Simulation summary

- Cs2CuAuO2 [Imm2]: DD-r2SCANH with spin-orbit coupling excess of the least direct gap over the band gap by DD-r2SCANH 0.00 eV
- SmRhIn [P-62m]: GGA-PBE (remark: 4f moments left out) magnetic moment 0.00 μB/atom
- Sr2FeOsO6 [P2_1/c]: r²SCAN density 7.06 g/cm³, energy above competing phases -68 meV/atom, cohesive energy 5.58 eV/atom
- KSbSe2 [P-1]: HSE computed least direct gap 2.14 eV
- PbCl2 [P-6]: r2SCAN+rVV10 formation energy -1.40 eV/atom [lab value: PbCl2 (Pnma): formation enthalpy -85.6 kcal/mol, or -1.237 eV/atom (298 K)]
- Bi2OS2 [P4/nmm]: a Pourbaix diagram (r2SCAN+rVV10, with tabulated energies of ions and oxides) largest share of its atoms other than O and H that dissolve or leave as gas at pH 7 from −0.7 to 0.7 V 50 %, volume of the solids with oxygen that it turns into where it is least stable at pH 7 from −0.7 to 0.7 V, over its own 1.1, largest driving force to decompose in water at pH 7 from −0.7 to 0.7 V 1.36 eV per atom
- Na3CuF6 [P2_1/c]: GGA-PBE volume 12.8 Å³/atom
- PdRuF7 [Imma]: r2SCAN+rVV10 density 4.36 g/cm³, energy above competing phases 13 meV/atom, cohesive energy 3.69 eV/atom, states at Fermi level 0.14 per eV per atom
- TmRh3B [Pm-3m]: GGA-PBE volume 14.6 Å³/atom [lab value: volume 14.24 Å³/atom (diffraction)]
- pyrite-type MnTe2 [Pa-3]: r²SCAN largest atomic moment 4.40 μB, magnetisation 0.00 T, lead of parallel spins over the best other order -97 meV per magnetic atom [lab value: ordered moment 5 μB (pyrite, for Mn)]
- alpha-MoCl3 [C2/m]: r²SCAN magnetic moment 0.00 μB/atom
- CsRbLuYO4 [Pmm2]: r²SCAN density 6.54 g/cm³, energy above competing phases 9 meV/atom, cohesive energy 5.57 eV/atom
- V7Cr2B2C7 [Cmmm]: GGA-PBE bulk modulus 300 GPa
- Mg3Cr2Si3O12 [Ia-3d]: r2SCAN+U formation energy -2.92 eV/atom
- BaGa2Se4 [Cccm]: r²SCAN shear modulus 17 GPa, Young's modulus 43 GPa
- Na5ScO2F4 [P-3m1], compare: mixture: RPBE against the same mixture energy in RPBE above the mixture of its competing phases 11 meV per atom
- NaLaVO4 [P4/nmm]: r2SCANh formation energy -3.00 eV/atom
- LuBi2O4I [P4/mmm]: HSE computed band gap 2.39 eV
- Zr6NiSn2 [P-62m]: r²SCAN formation energy -0.48 eV/atom
- VW4C4N [P3m1]: r²SCAN bulk modulus 384 GPa
- SrSm2O4 [Pnma]: HSE density 6.91 g/cm³, energy above competing phases 26 meV/atom
- CsNa2Au3S3 [Pmma]: r2SCAN+rVV10 density 6.14 g/cm³, energy above competing phases 17 meV/atom
- CsFeO2 [Pnma]: r2SCAN+U largest atomic moment 3.66 μB, magnetisation 0.00 T, lead of parallel spins over the best other order -362.2 meV per magnetic atom [lab value: CsFeO2 (Pbca): ordered moment 3.9 μB (for Fe, neutron powder diffraction)]
- YRhP [P-62m]: GGA-PBE magnetic moment 0.00 μB/atom